V4Zn5 (I4/mmm): calculated and measured properties

Lattice constant a. Calculations give 8.707 Å with PBEsol. In the lab it is 8.91 Å.

Lattice constant c. Calculations give 3.16 Å with PBEsol. Measurements give 3.22 Å and 3.224 Å (diffraction).

Volume. Calculations give 12.77 Å³/atom with LDA, 13.3 Å³/atom with PBEsol, 13.75 Å³/atom with PBE, 13.6 Å³/atom with PET-MAD-S 1.6 (machine-learned potential), 13.55 Å³/atom with r2SCAN+rVV10, 13.73 Å³/atom with r2SCAN, 13.65 Å³/atom with the learned potential PET-OMATPES, at its own relaxed structure and not DFT's and 13.93 Å³/atom with MACE-MPA-0 (machine-learned potential). Measurements give 14.22 Å³/atom (diffraction).